Calculated properties

Crystal & Space group & System & Theory & Result & experiment \\
\hline
α-PbO2-type GeO2 & Pbcn & - & DFT (PBE) & calculated density 6.067 g/cc; average nearest-neighbor distance ⟨d$_{NN}$⟩ 1.897 angstrom; a-axis length 4.374 angstrom; length of lattice vector b 5.410 angstrom; unit-cell parameter c 4.840 angstrom; shortest interatomic distance involving Ge 1.897 angstrom & GeO2 (phase not stated): density = 4.228 g/cm³ (given as specific gravity) \\
CdZn$_{2}$PAs & P4mm & - & DFT (PBE) & calculated density 5.380 g/cc; average nearest-neighbor distance ⟨d$_{NN}$⟩ 2.541 angstrom; a-axis length 4.012 angstrom; unit-cell parameter c 6.692 angstrom; average Cd-site bond length (9 nearest neighbors) 3.072 angstrom & - \\
ScAl$_{3}$B$_{2}$N$_{6}$ & P3m1 & - & DFT (PBE) & calculated density 3.297 g/cc; average nearest-neighbor distance ⟨d$_{NN}$⟩ 1.752 angstrom; a-axis length 3.005 angstrom; unit-cell parameter c 14.92 angstrom; average Sc-site bond length (4 nearest neighbors) 2.027 angstrom & - \\
simple cubic antimony & - & - & DFT (PBEsol) & calculated density 7.091 g/cc; average nearest-neighbor distance ⟨d$_{NN}$⟩ 3.055 angstrom; a-axis length 3.055 angstrom; average Sb-site bond length (6 nearest neighbors) 3.055 angstrom & a = 3.16 Å (diffraction); Sb (α, R-3m): density = 6.68 g/cm³ \\
Pb$_{2}$SSe & P4/mmm & - & rev-vdW-DF2 & calculated density 7.802 g/cc; average nearest-neighbor distance ⟨d$_{NN}$⟩ 3.034 angstrom; a-axis length 4.293 angstrom; unit-cell parameter c 6.067 angstrom; shortest interatomic distance involving Pb 3.034 angstrom & - \\
Ge$_{5}$As$_{3}$ & P4/mmm & P4/mmm configuration, 42% heteroatomic pairs & DFT (PBE) & calculated density 6.069 g/cc; average nearest-neighbor distance ⟨d$_{NN}$⟩ 2.697 angstrom; a-axis length 5.462 angstrom; unit-cell parameter c 5.393 angstrom & - \\
SbGa$_{2}$P$_{2}$As & Imm2 & - & DFT (PBE) & calculated density 4.626 g/cc; average nearest-neighbor distance ⟨d$_{NN}$⟩ 2.471 angstrom; a-axis length 3.919 angstrom; length of lattice vector b 14.11 angstrom; unit-cell parameter c 5.169 angstrom; average Sb-site bond length (4 nearest neighbors) 2.730 angstrom & - \\
In$_{4}$Ga$_{3}$Sb$_{7}$ & R3m & R3m configuration, 43% heteroatomic pairs & DFT (PBEsol) & calculated density 5.628 g/cc; average nearest-neighbor distance ⟨d$_{NN}$⟩ 2.712 angstrom; a-axis length 4.490 angstrom; unit-cell parameter c 77.10 angstrom & - \\
IrAl3 & R-3m & - & DFT (r2SCAN) & calculated density 7.532 g/cc; average nearest-neighbor distance ⟨d$_{NN}$⟩ 2.623 angstrom; a-axis length 2.878 angstrom; unit-cell parameter c 25.19 angstrom; average Ir-site bond length (6 nearest neighbors) 2.567 angstrom & - \\
NbHfO₄ & No. 115 & - & DFT (PBEsol) & calculated density 8.810 g/cc; average nearest-neighbor distance ⟨d$_{NN}$⟩ 2.048 angstrom; a-axis length 3.542 angstrom; unit-cell parameter c 5.038 angstrom; average Nb-site bond length (4 nearest neighbors) 2.038 angstrom & - \\
CaHg2Sb2 & I4/mmm & - & DFT (PBEsol) & calculated density 8.143 g/cc & - \\
manganese chromite & Fd-3m & - & DFT (PBE) & calculated density 4.891 g/cc; average nearest-neighbor distance ⟨d$_{NN}$⟩ 2.010 angstrom; a-axis length 8.460 angstrom; average Mn-site bond length (4 nearest neighbors) 2.030 angstrom & density = 4870 kg/m³, a = 8.45 Å (powder XRD) \\
Rb$_{2}$SnPbI$_{6}$ & P4/mmm & - & DFT (PBEsol) & calculated density 4.408 g/cc; average nearest-neighbor distance ⟨d$_{NN}$⟩ 3.334 angstrom; a-axis length 8.739 angstrom; unit-cell parameter c 6.207 angstrom; average Rb-site bond length (12 nearest neighbors) 4.376 angstrom & - \\
AgCuBr2 & P-4m2 & - & PBE+D3(BJ) & calculated density 5.848 g/cc; average nearest-neighbor distance ⟨d$_{NN}$⟩ 2.648 angstrom; a-axis length 4.036 angstrom; unit-cell parameter c 5.773 angstrom; average Br-site bond length (4 nearest neighbors) 2.648 angstrom & - \\
TiNbN$_{2}$ & Fd-3m & - & DFT (PBE) & calculated density 6.873 g/cc; average nearest-neighbor distance ⟨d$_{NN}$⟩ 2.148 angstrom; a-axis length 8.673 angstrom & - \\
InGaPSb & P3m1 & - & DFT (PBE) & calculated density 4.963 g/cc; average nearest-neighbor distance ⟨d$_{NN}$⟩ 2.553 angstrom; a-axis length 4.284 angstrom; unit-cell parameter c 14.20 angstrom; average P-site bond length (4 nearest neighbors) 2.538 angstrom & - \\
Rh₄CuCoO₈ & F4̄3m, No. 216 & -0.75% strain applied along the [001] axis & DFT (PBEsol) & calculated density 7.305 g/cc; average nearest-neighbor distance ⟨d$_{NN}$⟩ 1.982 angstrom; shortest Co–neighbor distance in the first coordination shell 1.939 angstrom; longest Co–neighbour distance in the first coordination sphere 1.939 angstrom; mean ε$_{trans}$ 0.307 % & - \\
La$_{2}$YAlO$_{6}$ & Pm & - & DFT (PBE) & calculated density 4.720 g/cc; average nearest-neighbor distance ⟨d$_{NN}$⟩ 2.053 angstrom; a-axis length 5.894 angstrom; length of lattice vector b 3.862 angstrom; unit-cell parameter c 8.107 angstrom; cell angle beta (conventional cell) 111.0 degrees & - \\
CdPbS2 & R3m & - & DFT (PBE) & calculated density 5.174 g/cc; average nearest-neighbor distance ⟨d$_{NN}$⟩ 2.645 angstrom; a-axis length 4.259 angstrom; unit-cell parameter c 23.52 angstrom; average Pb-site bond length (4 nearest neighbors) 2.872 angstrom & - \\
BaSrTa$_{2}$O$_{6}$ & P4/mmm & - & DFT (PBE) & calculated density 8.273 g/cc; average nearest-neighbor distance ⟨d$_{NN}$⟩ 2.207 angstrom; a-axis length 4.093 angstrom; unit-cell parameter c 8.182 angstrom; average Ta-site bond length (6 nearest neighbors) 2.046 angstrom & - \\
4H-cadmium iodide & P6$_{3}$mc & - & PBE+D3(BJ) & calculated density 5.722 g/cc; average nearest-neighbor distance ⟨d$_{NN}$⟩ 3.001 angstrom; a-axis length 4.245 angstrom; unit-cell parameter c 13.62 angstrom; shortest interatomic distance involving Cd 3.000 angstrom & density = 5.67 g/cm³, a = 4.24, c = 13.67 Å (Cd(OH)Cl type (C27)) \\
rock-salt zirconium carbide & Fm-3m & uniaxial [001] strain of +1.5% & DFT (PBE) & calculated density 6.498 g/cc; average nearest-neighbor distance ⟨d$_{NN}$⟩ 2.349 angstrom; shortest C–neighbor distance in the first coordination shell 2.349 angstrom; longest C–neighbour distance in the first coordination sphere 2.391 angstrom; mean ε$_{trans}$ -0.266 % & unstrained ZrC (cubic, Fm-3m): density = 6.56 g/cm³ (theoretical density) \\
W$_{3}$MoTe$_{8}$ & Imm2 & - & rev-vdW-DF2 & calculated density 9.077 g/cc; average nearest-neighbor distance ⟨d$_{NN}$⟩ 2.735 angstrom; a-axis length 3.537 angstrom; length of lattice vector b 28.19 angstrom; unit-cell parameter c 6.123 angstrom; average Te-site bond length (3 nearest neighbors) 2.735 angstrom & - \\
HfNiSi & F-43m & -0.75% biaxial strain in the (001) plane & DFT (PBE) & calculated density 9.197 g/cc; average nearest-neighbor distance ⟨d$_{NN}$⟩ 2.496 angstrom; shortest Hf–neighbor distance in the first coordination shell 2.496 angstrom; longest Hf–neighbour distance in the first coordination sphere 2.496 angstrom; perpendicular strain ε$_{⊥}$ along the (001) normal 0.554 % & - \\
L10 NiPt & - & antiferromagnetic order between adjacent (110) planes & DFT (PBEsol) & calculated density 16.54 g/cc; average nearest-neighbor distance ⟨d$_{NN}$⟩ 2.595 angstrom & - \\
Cu2CdO4 & I41/amd & - & DFT (LDA) & calculated density 6.210 g/cc; average nearest-neighbor distance ⟨d$_{NN}$⟩ 1.869 angstrom; a-axis length 5.429 angstrom; unit-cell parameter c 11.01 angstrom; average Cd-site bond length (4 nearest neighbors) 2.153 angstrom & - \\
CrPtAs & P-62m & - & DFT (PBE) & calculated density 11.18 g/cc; average nearest-neighbor distance ⟨d$_{NN}$⟩ 2.519 angstrom; a-axis length 6.756 angstrom; unit-cell parameter c 3.629 angstrom; average Pt-site bond length (4 nearest neighbors) 2.537 angstrom & - \\
BaCdAsF & P4/nmm & - & DFT (PBEsol) & calculated density 6.325 g/cc; average nearest-neighbor distance ⟨d$_{NN}$⟩ 2.698 angstrom; a-axis length 4.379 angstrom; unit-cell parameter c 9.411 angstrom; average As-site bond length (4 nearest neighbors) 2.767 angstrom & a = 4.401 Å (powder) \\
Zn$_{2}$SSe & R3m & - & DFT (PBE) & calculated density 4.592 g/cc; average nearest-neighbor distance ⟨d$_{NN}$⟩ 2.390 angstrom; a-axis length 3.953 angstrom; unit-cell parameter c 19.39 angstrom; shortest interatomic distance involving Zn 2.356 angstrom & - \\
β-Sn & I41/amd & - & DFT (r2SCAN) & calculated density 7.145 g/cc; average nearest-neighbor distance ⟨d$_{NN}$⟩ 3.045 angstrom; a-axis length 5.876 angstrom; unit-cell parameter c 3.196 angstrom; shortest interatomic distance involving Sn 3.045 angstrom & density = 7.28 g/cm³ (white (β), 298 K), a = 5.832, c = 3.181 Å (white tin, tetragonal) \\
KLaTi2O6 & Pmm2 & - & DFT (PBEsol) & calculated density 5.208 g/cc; average nearest-neighbor distance ⟨d$_{NN}$⟩ 2.086 angstrom; a-axis length 3.886 angstrom; length of lattice vector b 7.804 angstrom; unit-cell parameter c 3.887 angstrom; average La-site bond length (8 nearest neighbors) 2.638 angstrom & - \\
K$_{2}$ZnZrO$_{4}$ & F-43m & - & DFT (PBE) & calculated density 2.778 g/cc; average nearest-neighbor distance ⟨d$_{NN}$⟩ 2.375 angstrom; a-axis length 8.940 angstrom; average Zn-site bond length (4 nearest neighbors) 1.929 angstrom & - \\